First-principles data

Within HISS, IrNiIn4 in P4/mmm is found to have a calculated energy band gap of 0.00 eV.
ordered In$_{0.25}$Al$_{0.75}$N in No. 38 (biaxial ε$_∥$ = -1.5%, (001) plane) was studied in DFT (PBEsol), where its E$_{strain}$ equals 4.022 meV/atom and its mean in-plane stress (negative in compression) equals -3.667 GPa.
Within r2SCAN meta-GGA, ordered Mg$_{0.5}$Hg$_{0.5}$BeTe$_2$ in No. 111 is found to have a volume of 28.2 Å3/atom.
Within optB86b-vdW, NbAu$_2$ in No. 191 (under 12 GPa) (remark: without LO-TO splitting) is found to have a highest-frequency Γ mode without LO–TO splitting of 195 cm-1.
Lu$_4$Ir$_2$AgAuC$_2$ in No. 139 ([100], [001] shear strain component = +2.25%) was studied in DFT (PBEsol) (remark: without LO-TO splitting), where its highest-frequency Γ mode without LO–TO splitting equals 1006 cm-1.
Within DFT-LDA, ZnCdSi2P3As in P1 is found to have a volume of 20.1 Å3/atom.
Hf$_5$Pd in No. 123 was studied in DFT (PBEsol) (remark: without LO-TO splitting), where its highest-frequency Γ mode without LO–TO splitting equals 145 cm-1.
Within DFT (PBEsol), TaMo$_3$Au$_2$ in No. 38 is found to have a v$_t$ (polycrystal) of 1.825 km/s and a θ$_D$ from the mean sound velocity of 243.5 K.
monoclinic HfO2 in P21/c was studied in LAK (remark: doubtful: it includes the strain energy of another functional's geometry), where its relative total energy (Pca21 phase taken as zero) equals -25.46 meV/atom.
Within MACE-MPA-0 (machine-learned potential), RbK3S2 in P-4m2 is found to have a wavenumber of the lowest-lying optical phonon at the Brillouin zone centre (negative if imaginary) of 50.58 cm-1.
In$_3$Al$_2$N$_3$P$_2$ in No. 160 (at the lattice parameters of Ga$_3$Al$_2$N$_3$P$_2$) was studied in HISS, where its electronic density of states near the Fermi level (within about 0.2 eV) equals 0.050 states/eV per atom.
Cd5HgZn2Se8 in P3m1 was studied in AM05 (remark: doubtful: the gap is so narrow that the bands may be inverted), where its reciprocal of the direction-averaged inverse hole effective mass equals 0.123 m₀.
SrAg3Ga2 in P6/mmm (on the lattice of SrPt3Ga2) was studied in r2SCAN meta-GGA (remark: doubtful), where its intraband plasma energy for polarisation parallel to the basal plane equals 4.868 eV.
Within PBEsol+SOC, L12 Mn3Ge in Pm-3m (-2% biaxial strain in the (001) plane) is found to have a total magnetic moment per atom of 1.73 μB/atom. As measured, unstrained Mn3Ge (D0_22, I4/mmm) has a saturation moment per atom of 0.23 μB (298 K, composition Mn3.4Ge).
Within DFT (PBEsol), Mo$_2$RhCo in No. 47 (+1.2% strain applied along the [001] axis) is found to have a calculated energy band gap of 0.00 eV.
Within HSE06 hybrid DFT, platinous sulfide in No. 84 (biaxial ε$_∥$ = +0.75%, (001) plane) is found to have a wavenumber of the lowest-lying optical phonon at the Brillouin zone centre (negative if imaginary) of 84.90 cm-1.
PtCo2Al in I-4m2 was studied in MACE-MPA-0 (machine-learned potential), where its wavenumber of the lowest-lying optical phonon at the Brillouin zone centre (negative if imaginary) equals 117.7 cm-1.
Within DFT (PBEsol), AgBSe$_2$ in No. 122 is found to have a formation enthalpy of -0.06 eV/atom.
Within DFT (PBEsol), RuPdSi in No. 129 is found to have a volume of 14.3 Å3/atom.
anatase TiO2 in I41/amd (+1.5% uniaxial strain along [100]) was studied in DFT (PBEsol), where its volume equals 11.4 Å3/atom. In the lab, unstrained TiO2 (I41/amd) shows a volume of 11.37 Å³/atom (298 K, diffraction).
Within DFT (PBEsol), InAu$_2$Sb in No. 166 is found to have an electronic density of states near the Fermi level (within about 0.2 eV) of 0.436 states/eV per atom and an average v$_F$ of 11.07 10⁵ m/s.
Within DFT-LDA, As$_4$O$_7$ in No. 2 is found to have a volume of 12.0 Å3/atom.
Ag$_2$SnBr$_6$ in No. 148 (under 4 GPa) was studied in rVV10, where its wavenumber of the lowest-lying optical phonon at the Brillouin zone centre (negative if imaginary) equals 29.36 cm-1.
Within MACE-MPA-0 (machine-learned potential), Ru$_3$Rh$_2$Al$_5$ in No. 10 is found to have a K$_0$ of 202 GPa.
Within DFT (PBEsol), NbCuAl in P4/nmm (remark: without LO-TO splitting) is found to have a highest-frequency Γ mode without LO–TO splitting of 289 cm-1.
GaAl$_2$BN$_4$ in No. 156 was studied in PET-OMAD-S (machine-learned potential), where its volume equals 9.6 Å3/atom.
bismuth triselenide in No. 11 (biaxial ε$_∥$ = -4.5%, (100) plane) was studied in DFT (PBEsol), where its wavenumber of the lowest-lying optical phonon at the Brillouin zone centre (negative if imaginary) equals 38.17 cm-1.
Within PET-OMat-S (machine-learned potential), Mg6LaSc in P4/mmm (remark: without LO-TO splitting) is found to have a highest-frequency Γ mode without LO–TO splitting of 248 cm-1.
Ta$_4$Co$_3$ in No. 191 was studied in HSE06 hybrid DFT, where its calculated energy band gap equals 0.00 eV.
Within PET-MAD-S 1.6 (machine-learned potential), Hg$_3$SSe$_2$ in No. 9 is found to have a K$_0$ of 49 GPa.
NbRh2Hg in I4/mmm was studied in SevenNet-l3i5 (machine-learned potential) (remark: doubtful: it relaxed to a cell whose proportions differ from the given one's by over 8%), where its VRH shear modulus G equals 31.81 GPa, its modulus of elasticity (Hill average) equals 90.36 GPa, its C$_{11}$ equals 219.7 GPa, its C$_{12}$ equals 152.9 GPa, its C$_{13}$ equals 193.4 GPa and its C$_{33}$ equals 224.1 GPa.
chalcopyrite BeSiAs$_2$ was studied in evGW0@r²SCAN, where its calculated E$_g$ (direct) equals 1.697 eV.